DFT results

Nb2WMoS8 [Cm], -4.5% uniaxial strain along [001] / DFT (LDA) (remark: doubtful) / density of states N(E) averaged over approximately EF ± 0.4 eV 0.454 states/eV per atom
AlGa₂InS₆ [R3] / DFT (PBE) / mean atomic volume 19 Å³ per atom
PtBi2 [P31m], -3% biaxial strain in the (0001) plane / DFT (PBEsol) / density of states N(E) averaged over approximately EF ± 0.2 eV 0.346 states/eV per atom
Zn₆Cd₂S₆TeSe [Pm] / DFT (PBE) / calculated direct gap Eg,dir 0.658 eV
GaCaLiP₂ [I4̄m2] / DFT (PBEsol) / lowest optical-branch frequency at the BZ center (negative for an imaginary mode) 86.62 cm⁻¹
ordered Mg₀.₅Zn₀.₅O [Pmn2₁] / rigid-ion Morse (force field) / mean atomic volume 12 Å³ per atom
IrMnB₂P₂ [P1], P = 6 GPa / DFT (PBEsol) (remark: doubtful: the cells may differ in a second way, such as a distortion that only some of them made, so their differences needn't come from the stated change) / mean atomic volume 11 Å³ per atom
SnZnO₃ [C2/m] / PET-OMat-S (machine-learned potential) / mean atomic volume 13 Å³ per atom
GeBiGaSe₄ [I4̄m2] / DFT (PBEsol) / mean atomic volume 24 Å³ per atom
MnRb₂Te₂ [Ibam], P = 4 GPa / DFT (PBEsol) / length of lattice vector a 7.155 Å / b-axis lattice constant 13.82 Å / cell length c 6.663 Å / density 4.851 g/cm^3 / average nearest-neighbor distance 2.961 Å / minimum first-shell coordination distance d_min of Te 2.658 Å; vs experiment: MnRb2Te2 (Ibam): a = 7.667, b = 14.571, c = 6.996 Å (diffraction, on the paper's own axes)
AlGaInAs₃ [P3m1] / PET-OMat-S (machine-learned potential) / formation energy from the elements -0.3 eV/atom
Al₂In₄P₃Sb₃ [Cm] / PET-OMat-S (machine-learned potential) / formation energy from the elements -0.2 eV/atom
MoW₂O₉ [Cmmm] / DFT (PBEsol) / mean atomic volume 15 Å³ per atom
NiPdPt₂Fe₂ [Cm] / DFT (LDA) / mean atomic volume 13 Å³ per atom
ZrSiC2 [P3m1], P3m1 order with 25% unlike pairs / hybrid DFT (HSE06) (remark: doubtful: it includes the strain energy of another functional's geometry) / energy difference ΔE with respect to the P63mc ordered configuration -40.22 meV per atom
WC₂ [P6₃/mmc], same cell size and shape as WB₂ / DFT (PBE) / density of states N(E) averaged over approximately EF ± 0.4 eV 0.476 states/eV per atom